DFT results

Within PBEsol, a neutral Ge-on-Si antisite defect (Ge$_{Si}$) (site 1 of 5) in C$_3$Ge$_2$Si$_5$ (Cm) (periodic cell with 30 atoms) is found to have a density of states within about 0.4 eV of the Fermi level of 0.172 states/eV per atom.

Within PBEsol, N$_3$TaW$_2$ (Pm) is found to have a calculated band gap of 0.00 eV.

Within PBEsol, Sb replacing Sn (Sb$_{Sn}$) in a sheet of OSn (5.56% Sb-doped) is found to have a density of states within about 0.4 eV of the Fermi level of 0.167 states/eV per atom.

In substituting for Zn (site 2 of 5) in CdZn5O6 (P3m1) (20% In) was studied in PBE+D3(BJ) (remark: doubtful), where its net spin moment of the cell equals 0.183 μB and its largest spin moment on one atom equals 0.129 μB.

The (110) surface of GeSiO4 (C2221) (5.1 Å film) was studied in PBE+D3(BJ) (remark: doubtful: it includes the strain energy of another functional's geometry), where its surface energy equals 0.61 J/m².

A neutral B interstitial in RuB2 (Pmmn) (24-atom cell, B-rich) was studied in AM05 (remark: doubtful: it includes the strain energy of another functional's geometry), where its defect formation energy equals 2.51 eV.

Ge replacing Ga (Ge$_{Ga}$) in AuGaLi$_2$ (F$\bar{4}$3m) (1/8 substitution) was studied in r2SCAN, where its density of states within about 0.4 eV of the Fermi level equals 0.285 states/eV per atom.

Within PBEsol, Bi replacing Sc (Bi$_{Sc}$) in F$_9$LuSc$_2$ (Cmmm) (1/4 substitution) is found to have a substitution energy of 6.64 eV.

Sn replacing Ga (Sn$_{Ga}$) in ordered Ga$_{0.5}$Al$_{0.5}$N (Pmc2$_1$) (1/8 substitution) was studied in revTPSS (remark: doubtful: it includes the strain energy of another functional's geometry), where its substitution energy equals 3.03 eV.

The (110) surface of AlTi (Pmmm) (4.7 Å thick layer) was studied in LDA (remark: doubtful: it includes the strain energy of another functional's geometry), where its surface energy equals 1.61 J/m².

Within LDA, vanadium replacing S in thenardite (Na$_2$O$_4$S) (16.7% V-doped) is found to have a net spin moment of the cell of 0.999 μB and a largest spin moment on one atom of 0.139 μB.

Pt2Si (Pnma) was studied in SevenNet-l3i5 (machine-learned potential), where its volume equals 15.1 Å³ per atom. As measured, Pt2Si (I4/mmm) has a volume of 15.49 Å³/atom (diffraction).

An ultrathin sheet of PtS$_4$Sn (P2/m) (thickness of 2 layers) was studied in PBE+D3(BJ), where its mean distance to the nearest neighbour equals 2.427 Å, its height between the outermost atoms equals 8.173 Å and its mean spacing of the layers equals 5.353 Å.

An ultrathin sheet of HfSSe (P3m1) (thickness of 5 layers) was studied in HSE06@PBE (remark: doubtful), where its electron affinity equals 4.70 eV.

Within PET-OMat-S (machine-learned potential), CrO$_4$Ta (Cmmm) is found to have a shear modulus (Hill average) of 90.66 GPa, a Young's modulus (Hill average) of 236.9 GPa, a Poisson's ratio (Hill average) of 0.306, a longitudinal speed of sound in a polycrystal of 6.677 km/s, a transverse speed of sound in a polycrystal of 3.529 km/s and an elastic Debye temperature of 523.5 K. Experiment gives CrO4Ta (alloy, P42/mnm) a shear modulus of 107 GPa and a Young's modulus of 268 GPa.

Within PBEsol, SrCa3As2H2 (Fmmm) is found to have an energy of mixing from Sr2AsH and Ca2AsH in the P4/mmm structure of 15.01 meV/atom.

Within PBE+D3(BJ), an ultrathin sheet of ordered WSe$_{1.5}$S$_{0.5}$ (Cm) (number of layers: 1) is found to have a cleavage energy of 0.56 J/m².

The neutral Li interstitial (Li$_{i}$) in Al$_2$GaN$_3$ (P3m1) (periodic cell with 24 atoms) was studied in r2SCAN (remark: doubtful), where its net spin moment of the cell equals 0.250 μB and its largest spin moment on one atom equals 0.006 μB.

A neutral Te self-interstitial (Te$_{i}$) in Mo$_2$SSe$_2$Te (P3m1) (24-atom supercell, elemental reference states) was studied in r2SCAN+rVV10 (remark: doubtful: it includes the strain energy of another functional's geometry), where its defect formation energy equals 4.44 eV.

The (010) surface of brookite (O$_2$Ti) (4.6 Å thick layer) was studied in Buckingham (force field), where its surface energy equals 2.11 J/m². In the lab, O2Ti (brookite, Pbca) shows a mean surface energy of 1 J/m² (calorimetry).

Within PET-OMat-S (machine-learned potential), the (010) surface of CoNiPt (Imm2) (3.6 Å thick layer) is found to have a surface energy of 2.19 J/m².

Within PBE, Cu substituting for Al in Al3Ir (P63/mmc) (1 in 36) is found to have a density of states within about 0.4 eV of the Fermi level of 0.302 states/eV per atom.

Within PBEsol, ordered Zr$_{0.5}$Ti$_{0.5}$Li (Imma) is found to have an energy of formation of 0.12 eV per atom.

Within PBE, a slab model of the (101) surface of GaMn (~9 Å thick ({111} of the parent cubic lattice), outermost Ga replaced by Hg) is found to have a work function of 4.53 eV.